DFT results

Task: estimate the MACE-MPA-0 (a learned potential that was trained on PBE), at its own relaxed structure and not DFT's result for rock-salt YN in Fm-3m.
Answer: enthalpy of formation -1.69 eV atom⁻¹
When it is measured, the formation enthalpy is -1.55 eV/atom (fcc, 298 K).

Task: estimate the r²SCAN+rVV10 result for CsGdCdSe3 in Cmcm.
Answer: enthalpy of formation -1.59 eV atom⁻¹

Task: estimate the BEEF-vdW, with its ensemble's spread result for cubic CaTiO3 in Pm-3m.
Answer: enthalpy of formation -3.12 eV atom⁻¹
As measured, CaTiO3 (perovskite, Pnma) has a formation enthalpy of -1660.8 kJ/mol (298 K).

Q: What does LAK give for Tl4CdI6 in P4/mnc?
A: The enthalpy of formation is -0.81 eV atom⁻¹.

Task: estimate the PET-MAD (a learned potential that was trained on r²SCAN), at its own relaxed structure and not DFT's result for rock-salt LiBr.
Answer: enthalpy of formation -1.74 eV atom⁻¹
When LiBr (Fm-3m) is measured, the formation enthalpy is -83.9 kcal/mol (NaCl type, 298 K).

Task: estimate the r²SCAN+D4 result for CdSb in Pbca.
Answer: enthalpy of formation -0.09 eV atom⁻¹
Experimentally, CdSb (Pbca) has a formation enthalpy of -15.1 kJ/mol (298 K).

Q: What does PBE0 give for BaSn2S5 in Pccn?
A: The enthalpy of formation is -0.96 eV atom⁻¹.

Task: estimate the r²SCAN0 result for YB4 in P4/mbm.
Answer: enthalpy of formation -0.67 eV atom⁻¹
As measured, it has a formation enthalpy of -261.7 kJ/mol (UB4 type, 298 K, reaction calorimetry with Pt).

Task: estimate the BEEF-vdW result for CoFe2O4 in Imma.
Answer: enthalpy of formation -1.21 eV atom⁻¹
When CoFe2O4 (Fd-3m) is measured, the formation enthalpy is -1087.4 kJ/mol (298 K).

Task: estimate the SCAN result for Rh2VSn in I4/mmm.
Answer: enthalpy of formation -0.51 eV atom⁻¹

Q: What does DFT (r2SCAN) give for zabuyelite (Li2CO3)?
A: The enthalpy of formation is -2.02 eV atom⁻¹.
Measurements on it find a formation enthalpy of -1200 kJ/mol, or -2.1 eV/atom (thermochemical compilation).

Q: What does DFT (r2SCAN) give for LaB4 in P4/mbm?
A: The enthalpy of formation is -0.62 eV atom⁻¹.